orthorhombic Al<sub>8</sub>PtCu<sub>3</sub>Ta<sub>4</sub> (space group Immm, no. 71) was studied in DFT-PBE, where its ρ<sub>calc</sub> equals 8.742 g/cc, its mean nearest-neighbor separation equals 2.706 Å, its unit-cell edge length a equals 5.426 Å, its unit-cell parameter b equals 8.537 Å, its c equals 10.87 Å and its average distance between Cu and its 12 nearest neighbours equals 2.815 Å.

Within DFT-PBE, cubic LiNaSe (space group F-43m, no. 216) is found to have a ρ<sub>calc</sub> of 2.645 g/cc, a mean nearest-neighbor separation of 2.811 Å, an average distance between Li and its 4 nearest neighbours of 2.811 Å and an average distance between Na and its 4 nearest neighbours of 2.811 Å.

Within DFT (r2SCAN), monoclinic TiHfWNbO<sub>8</sub> (space group Pm, no. 6) is found to have a ρ<sub>calc</sub> of 7.581 g/cc, a mean nearest-neighbor separation of 1.989 Å, a unit-cell edge length a of 4.805 Å, a unit-cell parameter b of 2.994 Å, a c of 9.608 Å and a β (conventional cell) of 90.24 °.

monoclinic Sb<sub>4</sub>SeS<sub>3</sub>I<sub>4</sub> (space group Pm, no. 6) was studied in DFT-PBEsol, where its ρ<sub>calc</sub> equals 4.984 g/cc, its mean nearest-neighbor separation equals 2.736 Å, its unit-cell edge length a equals 9.426 Å, its unit-cell parameter b equals 4.060 Å, its c equals 10.19 Å and its β (conventional cell) equals 90.81 °.

monoclinic ZrHfK<sub>4</sub>F<sub>12</sub> (space group C2, no. 5) was studied in DFT-PBEsol, where its ρ<sub>calc</sub> equals 4.238 g/cc, its mean nearest-neighbor separation equals 2.208 Å, its unit-cell edge length a equals 6.526 Å, its unit-cell parameter b equals 11.39 Å, its c equals 6.894 Å and its β (conventional cell) equals 90.42 °.

monoclinic Al<sub>4</sub>PSbAs<sub>2</sub> (space group Cm, no. 8) was studied in DFT-PBE, where its ρ<sub>calc</sub> equals 3.497 g/cc, its mean nearest-neighbor separation equals 2.458 Å, its unit-cell edge length a equals 13.60 Å, its unit-cell parameter b equals 4.101 Å, its c equals 7.101 Å and its β (conventional cell) equals 100.0 °.

Within DFT-PBE, rhombohedral Cr<sub>3</sub>AlZn<sub>2</sub>S<sub>8</sub> (space group R-3m, no. 166) is found to have a ρ<sub>calc</sub> of 3.738 g/cc, a mean nearest-neighbor separation of 2.370 Å, a unit-cell edge length a of 7.106 Å, a c of 17.38 Å, an average distance between Cr and its 6 nearest neighbours of 2.411 Å and an average distance between Al and its 6 nearest neighbours of 2.416 Å.

Within DFT-PBE, cubic CuCo<sub>3</sub> (space group Pm-3m, no. 221) is found to have a ρ<sub>calc</sub> of 8.860 g/cc, a mean nearest-neighbor separation of 2.516 Å, a unit-cell edge length a of 3.558 Å, an average distance between Co and its 12 nearest neighbours of 2.516 Å and an average distance between Cu and its 12 nearest neighbours of 2.516 Å.

Within DFT-PBEsol, orthorhombic NbTa<sub>2</sub>C<sub>3</sub> (space group Immm, no. 71) is found to have a ρ<sub>calc</sub> of 12.37 g/cc, a mean nearest-neighbor separation of 2.216 Å, a unit-cell edge length a of 3.141 Å, a unit-cell parameter b of 4.447 Å, a c of 9.432 Å and an average distance between Ta and its 6 nearest neighbours of 2.218 Å.

Within DFT-PBE, monoclinic NiMnNa<sub>4</sub>Cl<sub>8</sub> (space group P2/m, no. 10) is found to have a ρ<sub>calc</sub> of 2.578 g/cc, a mean nearest-neighbor separation of 2.572 Å, a unit-cell edge length a of 6.936 Å, a unit-cell parameter b of 3.803 Å, a c of 11.95 Å and a β (conventional cell) of 90.84 °.

Within DFT-PBEsol, B-Ta<sub>2</sub>O<sub>5</sub> is found to have a ρ<sub>calc</sub> of 8.760 g/cc, a mean nearest-neighbor separation of 1.893 Å, a unit-cell edge length a of 12.82 Å, a unit-cell parameter b of 4.869 Å, a c of 5.525 Å and a β (conventional cell) of 103.7 °. As measured, Ta2O5 (C2/c) has a = 12.785, b = 4.854, c = 5.528 Å (X-ray powder diffraction, on the paper's own axes). As measured, Ta2O5 (β (orthorhombic)) has a density of 8.18 g/cm³ (296 K).

rhombohedral Ga<sub>3</sub>AlLa<sub>4</sub>O<sub>12</sub> (space group R-3, no. 148) was studied in DFT-PBEsol, where its ρ<sub>calc</sub> equals 7.109 g/cc, its mean nearest-neighbor separation equals 2.037 Å, its unit-cell edge length a equals 5.484 Å, its c equals 26.46 Å, its average distance between Ga and its 6 nearest neighbours equals 1.972 Å and its average distance between Al and its 6 nearest neighbours equals 1.912 Å.

Within DFT-PBEsol, La2S2Te (space group Fmmm) is found to have a ρ<sub>calc</sub> of 5.380 g/cc, a mean nearest-neighbor separation of 2.951 Å and an average distance between S and its 4 nearest neighbours of 2.749 Å.

monoclinic SiGe<sub>5</sub> (space group P2<sub>1</sub>, no. 4) was studied in DFT-PBEsol, where its ρ<sub>calc</sub> equals 5.432 g/cc, its mean nearest-neighbor separation equals 2.446 Å, its unit-cell edge length a equals 5.877 Å, its unit-cell parameter b equals 5.869 Å, its c equals 6.935 Å and its β (conventional cell) equals 90.19 °.

Within DFT-PBE, monoclinic Ti<sub>2</sub>Zr<sub>4</sub>NbHfSi<sub>8</sub> (space group Pm, no. 6) is found to have a ρ<sub>calc</sub> of 5.947 g/cc, a mean nearest-neighbor separation of 2.561 Å, a unit-cell edge length a of 6.843 Å, a unit-cell parameter b of 3.749 Å, a c of 10.41 Å and a β (conventional cell) of 90.30 °.

Within DFT-PBEsol, Ba2SeSO6 (space group No. 6) is found to have a ρ<sub>calc</sub> of 4.860 g/cc, a mean nearest-neighbor separation of 1.853 Å, a unit-cell edge length a of 4.642 Å, a unit-cell parameter b of 5.532 Å, a c of 6.689 Å and a β (conventional cell) of 106.6 °.